[DFT-PBE] MoW (space group Pm-3m), on the lattice of NbW: polycrystalline Poisson's ratio ν (Hill average) = 0.282, longitudinal sound velocity v_l (polycrystalline) = 5.152 km/s, transverse elastic wave velocity in the polycrystal = 2.840 km/s, Debye temperature (elastic) = 366.5 K
[DFT-PBEsol] Ba2ZrSnO6 (space group Fm-3m, #225): polycrystalline Poisson's ratio ν (Hill average) = 0.251, longitudinal sound velocity v_l (polycrystalline) = 6.509 km/s, transverse elastic wave velocity in the polycrystal = 3.752 km/s, Debye temperature (elastic) = 511.0 K
[DFT-PBEsol] CaCl2 (space group Fm-3m, #225): polycrystalline Poisson's ratio ν (Hill average) = 0.346, longitudinal sound velocity v_l (polycrystalline) = 5.013 km/s, transverse elastic wave velocity in the polycrystal = 2.430 km/s, Debye temperature (elastic) = 280.8 K
[DFT-PBEsol] gray tin (Sn): polycrystalline Poisson's ratio ν (Hill average) = 0.277, estimated Vickers hardness (empirical correlation) = 3.339 GPa, longitudinal sound velocity v_l (polycrystalline) = 3.560 km/s, transverse elastic wave velocity in the polycrystal = 1.976 km/s, Debye temperature (elastic) = 200.7 K [experiment: Debye temperature 210 K (gray, calorimetric, low-temperature limit); Sn (I41/amd): Poisson's ratio 0.36, Vickers hardness 5 kgf/mm², transverse speed of sound 1.67 km/s (298 K); Sn (white, I41/amd): longitudinal speed of sound 3.3 km/s (298 K)]
[DFT-r2SCAN] Zr3TaC4 (space group Pm-3m, #221): polycrystalline Poisson's ratio ν (Hill average) = 0.201, longitudinal sound velocity v_l (polycrystalline) = 7.845 km/s, transverse elastic wave velocity in the polycrystal = 4.800 km/s, Debye temperature (elastic) = 679.8 K
[DFT (LDA)] ordered GaSb0.75P0.25 (space group P-43m, #215): polycrystalline Poisson's ratio ν (Hill average) = 0.248, estimated Vickers hardness (empirical correlation) = 5.634 GPa, longitudinal sound velocity v_l (polycrystalline) = 4.512 km/s, transverse elastic wave velocity in the polycrystal = 2.611 km/s, Debye temperature (elastic) = 292.7 K
[DFT-PBE] cubic BaSnO3: polycrystalline Poisson's ratio ν (Hill average) = 0.232, longitudinal sound velocity v_l (polycrystalline) = 6.075 km/s, transverse elastic wave velocity in the polycrystal = 3.590 km/s, Debye temperature (elastic) = 484.3 K [experiment: Poisson's ratio 0.22 (cubic, ceramic, 298 K, about 95% dense, derived from measured E and G), longitudinal speed of sound 6373 m/s (ceramic, 95% dense, ultrasonic pulse-echo), transverse speed of sound 3333 m/s (cubic, single crystal, 298 K, flux-grown), Debye temperature 522 K (polycrystal, 95% dense, from elastic constants, ultrasonic pulse-echo sound speeds)]
[PBE+D3] LiBr (space group F-43m, #216): polycrystalline Poisson's ratio ν (Hill average) = 0.371, longitudinal sound velocity v_l (polycrystalline) = 3.286 km/s, transverse elastic wave velocity in the polycrystal = 1.488 km/s, Debye temperature (elastic) = 172.4 K [experiment: LiBr (Fm-3m): Poisson's ratio 0.256 (298 K, isotropic value quoted from compiled elastic data), longitudinal speed of sound 3.62 km/s (298 K), transverse speed of sound 2.072 km/s (isotropic speed); LiBr (NaCl structure, Fm-3m): Debye temperature 274 K (0 K, from elastic constants, low-temperature limit)]
[DFT-PBEsol] cubic perovskite SrTiO3: polycrystalline Poisson's ratio ν (Hill average) = 0.238, longitudinal sound velocity v_l (polycrystalline) = 8.140 km/s, transverse elastic wave velocity in the polycrystal = 4.773 km/s, Debye temperature (elastic) = 691.4 K [experiment: Poisson's ratio 0.236, longitudinal speed of sound 8.029 km/s (perovskite, cubic, 298 K, Hill average of single-crystal constants, ultrasonic pulse), transverse speed of sound 4.77 km/s (perovskite, isotropic aggregate value), Debye temperature 689.6 K (perovskite, 298 K, from elastic constants, from room-temperature elastic constants)]
[DFT-PBEsol] ordered Hf0.75Zr0.25C (space group Pm-3m, #221): polycrystalline Poisson's ratio ν (Hill average) = 0.201, longitudinal sound velocity v_l (polycrystalline) = 6.639 km/s, transverse elastic wave velocity in the polycrystal = 4.060 km/s, Debye temperature (elastic) = 577.6 K
[DFT-PBEsol] Cs2RbInF6 (space group Fm-3m, #225): polycrystalline Poisson's ratio ν (Hill average) = 0.353, longitudinal sound velocity v_l (polycrystalline) = 3.219 km/s, transverse elastic wave velocity in the polycrystal = 1.535 km/s, Debye temperature (elastic) = 186.7 K
[BLYP] rock salt ScAs (space group Fm-3m, #225): polycrystalline Poisson's ratio ν (Hill average) = 0.231, longitudinal sound velocity v_l (polycrystalline) = 5.640 km/s, transverse elastic wave velocity in the polycrystal = 3.335 km/s, Debye temperature (elastic) = 395.1 K
[DFT-PBEsol] vacancy-ordered double perovskite Cs2WCl6: polycrystalline Poisson's ratio ν (Hill average) = 0.279, longitudinal sound velocity v_l (polycrystalline) = 2.197 km/s, transverse elastic wave velocity in the polycrystal = 1.216 km/s, Debye temperature (elastic) = 131.3 K
[DFT-r2SCAN] perovskite RbMnF3 (remark: not the ground state): polycrystalline Poisson's ratio ν (Hill average) = 0.297, longitudinal sound velocity v_l (polycrystalline) = 5.266 km/s, transverse elastic wave velocity in the polycrystal = 2.829 km/s, Debye temperature (elastic) = 380.0 K [experiment: Poisson's ratio 0.283 (cubic perovskite, 295 K, Hill average of single-crystal elastic constants, ultrasonic pulse), longitudinal speed of sound 5.109 km/s (perovskite (cubic), 295 K, Hill average from single-crystal constants, ultrasonic pulse), transverse speed of sound 2.81 km/s (perovskite structure, polycrystal), Debye temperature 376.6 K (perovskite (cubic), 295 K, from elastic constants, from room-temperature elastic constants, Hill average)]
[vdW-DF-cx] BaPbNb2O6 (space group Fm-3m, #225): polycrystalline Poisson's ratio ν (Hill average) = 0.326, longitudinal sound velocity v_l (polycrystalline) = 6.102 km/s, transverse elastic wave velocity in the polycrystal = 3.099 km/s, Debye temperature (elastic) = 433.8 K
[DFT-PBE] NbN (space group Fm-3m, #225): polycrystalline Poisson's ratio ν (Hill average) = 0.314, longitudinal sound velocity v_l (polycrystalline) = 7.677 km/s, transverse elastic wave velocity in the polycrystal = 3.998 km/s, Debye temperature (elastic) = 600.4 K [experiment: Poisson's ratio 0.26 (sound velocity), Debye temperature 363 K (calorimetric, heat capacity); NbN (hexagonal epsilon-NbN, P63/mmc): longitudinal speed of sound 8.77 km/s (ceramic, 300 K, ultrasonic interferometry), transverse speed of sound 4.91 km/s (ceramic, 300 K, ultrasonic interferometry)]
[DFT (LDA)] Ca3AsBr3 (space group Pm-3m), on the lattice of Ca3AsCl3: polycrystalline Poisson's ratio ν (Hill average) = 0.270, longitudinal sound velocity v_l (polycrystalline) = 5.052 km/s, transverse elastic wave velocity in the polycrystal = 2.835 km/s, Debye temperature (elastic) = 319.2 K
[DFT-PBE] AgNbO3 (space group Fd-3m, #227): polycrystalline Poisson's ratio ν (Hill average) = 0.316, longitudinal sound velocity v_l (polycrystalline) = 5.711 km/s, transverse elastic wave velocity in the polycrystal = 2.960 km/s, Debye temperature (elastic) = 404.1 K
[r2SCAN+rVV10] KCdCl3 (space group Pm-3m, #221): polycrystalline Poisson's ratio ν (Hill average) = 0.323, longitudinal sound velocity v_l (polycrystalline) = 4.361 km/s, transverse elastic wave velocity in the polycrystal = 2.231 km/s, Debye temperature (elastic) = 246.5 K
[DFT-r2SCAN] rock-salt TiC (space group Fm-3m): polycrystalline Poisson's ratio ν (Hill average) = 0.207, longitudinal sound velocity v_l (polycrystalline) = 10.31 km/s, transverse elastic wave velocity in the polycrystal = 6.265 km/s, Debye temperature (elastic) = 951.7 K [experiment: Poisson's ratio 0.19 (face centered cubic), longitudinal speed of sound 10.03 km/s (298 K), transverse speed of sound 6.1 km/s (ceramic, 96% dense, pulse-echo ultrasonic), Debye temperature 940 K (from elastic constants)]
[DFT (LDA)] PbSrTi2O6 (space group Fm-3m), on the lattice of BaSrTi2O6: polycrystalline Poisson's ratio ν (Hill average) = 0.255, longitudinal sound velocity v_l (polycrystalline) = 6.905 km/s, transverse elastic wave velocity in the polycrystal = 3.959 km/s, Debye temperature (elastic) = 572.8 K
[MACE-MPA-0 (machine-learned potential)] galena (PbS) (space group Fm-3m), started as R3m: polycrystalline Poisson's ratio ν (Hill average) = 0.284, longitudinal sound velocity v_l (polycrystalline) = 3.387 km/s, transverse elastic wave velocity in the polycrystal = 1.861 km/s, Debye temperature (elastic) = 205.2 K [experiment: Poisson's ratio 0.28 (rock salt, ultrasonic sound velocity), longitudinal speed of sound 3.75 km/s (298 K), transverse speed of sound 2.049 km/s (295 K, Voigt-Reuss-Hill average of measured elastic constants), Debye temperature 225 K (cubic NaCl, calorimetric, 3-D Debye fit to heat capacity, 50 K to room temperature)]
[DFT-PBEsol] Ti4PdPt3Si4 (space group P-43m, #215): polycrystalline Poisson's ratio ν (Hill average) = 0.321, longitudinal sound velocity v_l (polycrystalline) = 5.691 km/s, transverse elastic wave velocity in the polycrystal = 2.924 km/s, Debye temperature (elastic) = 382.7 K
[DFT (LDA)] B1 InN: polycrystalline Poisson's ratio ν (Hill average) = 0.261, longitudinal sound velocity v_l (polycrystalline) = 6.245 km/s, transverse elastic wave velocity in the polycrystal = 3.550 km/s, Debye temperature (elastic) = 510.7 K [experiment: InN (P63mc): Debye temperature 660 K (298 K)]
[DFT-r2SCAN] pyrite-type PtSb2 (space group Pa-3): polycrystalline Poisson's ratio ν (Hill average) = 0.253, longitudinal sound velocity v_l (polycrystalline) = 4.471 km/s, transverse elastic wave velocity in the polycrystal = 2.570 km/s, Debye temperature (elastic) = 299.3 K [experiment: Debye temperature 325 K (single crystal, 300 K, calorimetric, approximate, heat capacity)]
[LAK] GaP (space group F-43m, #216), at the lattice parameters of GaAs: polycrystalline Poisson's ratio ν (Hill average) = 0.105, longitudinal sound velocity v_l (polycrystalline) = 5.627 km/s, transverse elastic wave velocity in the polycrystal = 3.737 km/s, Debye temperature (elastic) = 422.6 K [experiment: unstrained GaP (F-43m): longitudinal speed of sound 6.3 km/s, transverse speed of sound 3.75 km/s; unstrained GaP (zincblende, F-43m): Poisson's ratio 0.307, Debye temperature 445 K]
[DFT-PBEsol] TiO2 (space group Fm-3m), on the lattice of HfO2: polycrystalline Poisson's ratio ν (Hill average) = 0.346 [experiment: unstrained TiO2 (tetragonal): Poisson's ratio 0.268 (polycrystal, 293 K)]
[DFT (LDA)] cubic CaTiO3 (space group Pm-3m): polycrystalline Poisson's ratio ν (Hill average) = 0.261, longitudinal sound velocity v_l (polycrystalline) = 9.412 km/s, transverse elastic wave velocity in the polycrystal = 5.351 km/s, Debye temperature (elastic) = 794.8 K [experiment: CaTiO3 (orthorhombic, Pnma): longitudinal speed of sound 8.84 km/s (polycrystal); CaTiO3 (perovskite, Pnma): Poisson's ratio 0.25, transverse speed of sound 5.07 km/s (isotropic aggregate), Debye temperature 750 K (from elastic constants, from room-temperature mean sound velocity)]
[DFT-r2SCAN] W3Al (space group Pm-3n, #223): polycrystalline Poisson's ratio ν (Hill average) = 0.258, longitudinal sound velocity v_l (polycrystalline) = 5.509 km/s, transverse elastic wave velocity in the polycrystal = 3.149 km/s, Debye temperature (elastic) = 419.0 K
[DFT-PBEsol] double perovskite Sr2GaTaO6 (space group Fm-3m, #225): polycrystalline Poisson's ratio ν (Hill average) = 0.268, longitudinal sound velocity v_l (polycrystalline) = 6.595 km/s, transverse elastic wave velocity in the polycrystal = 3.715 km/s, Debye temperature (elastic) = 533.5 K
[DFT-PBE] CdF2 (space group Fm-3m, #225), at the lattice parameters of HgF2: polycrystalline Poisson's ratio ν (Hill average) = 0.390 [experiment: unstrained CdF2 (fluorite, Fm-3m): Poisson's ratio 0.358 (295 K, Hill average of single-crystal constants, ultrasonic pulse)]
[DFT-PBEsol] zinc blende GaN: polycrystalline Poisson's ratio ν (Hill average) = 0.261, estimated Vickers hardness (empirical correlation) = 16.14 GPa, longitudinal sound velocity v_l (polycrystalline) = 7.354 km/s, transverse elastic wave velocity in the polycrystal = 4.181 km/s, Debye temperature (elastic) = 615.4 K [experiment: Knoop hardness 1830 kgf/mm² (zincblende); GaN (P63mc): Poisson's ratio 0.255 (isotropic average of measured elastic constants), transverse speed of sound 4.444 km/s (single crystal, average of measured single-crystal elastic constants), Debye temperature 600 K (298 K); GaN (wurtzite, P63mc): longitudinal speed of sound 8 km/s]